DFT results

DFT-PBE gives orthorhombic cesium erbium zinc selenide (CsErZnSe3) (Cmcm) an E_f of -1.43 eV atom⁻¹. DFT-r2SCAN gives HT-CoLiO2 an E_f of -1.75 eV atom⁻¹. In the lab, it shows a formation enthalpy of -678.1 kJ/mol (powder, 298 K, high-temperature oxide melt drop solution calorimetry). RPBE predicts that Fe3Al2Si3O12 (Ia-3d) has an E_f of -2.05 eV atom⁻¹. In the lab, it shows a formation enthalpy of -5265.5 kJ/mol (almandine, 298 K, assessed for consistency with phase equilibria). RPA predicts that monoclinic niobium fluoride (NbF5) (C2/m) (r2SCAN+rVV10 optimized structure) has an E_f of -3.08 eV atom⁻¹. Measurements on it find a formation enthalpy of -1813.8 kJ/mol (298 K). vdW-DF2 predicts that monoclinic NiSO4·H2O (C2/c) has an E_f of -1.14 eV atom⁻¹. rev-vdW-DF2 predicts that spinel Ti2LiO4 (Fd-3m) has an E_f of -3.03 eV atom⁻¹. DFT-PBE predicts that trigonal Bi2Ba3TeO9 (P-3c1) has an E_f of -1.90 eV atom⁻¹. optB88-vdW predicts that phenakite-type BeLi2F4 has an E_f of -3.32 eV atom⁻¹. In the lab, it shows a formation enthalpy of -543.4 kcal/mol, or -3.366 eV/atom (298 K).